Computed values

compound & space group & case & method & remark & calculated Eg [eV] & experiment \\
\hline
NbWMoSe6 & Cm & at a pressure of 3 GPa & optB86b-vdW & - & 0.00 & - \\
indium nitride (InN) & P42/mnm & - & mBEEF & - & 0.15 & InN (P63mc): band gap 0.7 eV (approximate) \\
NbIr2 & C2/m & - & BEEF-vdW & - & 0.00 & - \\
pyrite-type zinc peroxide & - & +1% [110] uniaxial strain & HSE06 & - & 4.35 & ZnO2 (Pa-3): band gap 4.5 eV (nanostructure, optical measurement) \\
ordered MgGeSb1.5P0.5 & C2 & - & HISS+SOC & - & 1.30 & - \\
ordered Mg0.5Zn0.5Ge0.5Si0.5As2 & I-4 & -1.2% [110] uniaxial strain & MS1 & - & 1.44 & - \\
MgSc2SiS6 & R-3 & - & evGW0@r2SCAN & - & 3.02 & - \\
carbon dioxide (CO2) & P42/mnm & at a pressure of 4 GPa & DD-RSH-CAM & - & 11.90 & - \\
LaErAg2Si2 & P-3m1 & - & HSE06 & - & 0.00 & - \\
Ru5Pt3 & C2/m & on the lattice of Fe5Pt3 & PBEsol+DMFT & - & 0.00 & - \\
Sn2BiSbS5 & Cmc21 & in the Sn2BiSbSe5 lattice & PBEsol & - & 0.23 & - \\
ordered PbHf0.25Zr0.75S3 & Pm & - & B1WC & - & 2.19 & - \\
NaLi2YP2 & P-3m1 & - & HSE06 & - & 1.07 & - \\
bismuth oxytelluride (Bi2O2Te) & I4/mmm & +3% [100]/[001] shear strain & HSE06 & - & 0.32 & - \\
PbGeAl2F10 & C2 & in the PbGeGa2F10 lattice & PBEsol & - & 4.88 & - \\
TiZrVTe6 & Cm & biaxially strained by +1.6% in the (001) plane & MS-PBEl & - & 0.00 & - \\
SrAg2Pt & Cmcm & - & PBEsol & - & 0.00 & - \\
AgCd2GaS2Se2 & Cm & - & r²SCAN & - & 0.39 & - \\
Ba2MnO3 & P-3m1 & - & HSE06 & - & 2.68 & - \\
NbSe & P63/mmc & on the lattice of NbS & r2SCAN+rVV10 & - & 0.00 & - \\
Rb2CaCl2Br2 & I4/mmm & - & HSE06 & - & 5.79 & - \\
TaNi2Al5 & I4/mmm & - & HISS & - & 0.00 & - \\
Pd4In3Sn3 & P2/m & - & HSE06 & - & 0.00 & - \\
SiSn & P-3m1 & +1% uniaxial strain along [11-20] & PBE0 & doubtful & 1.42 & - \\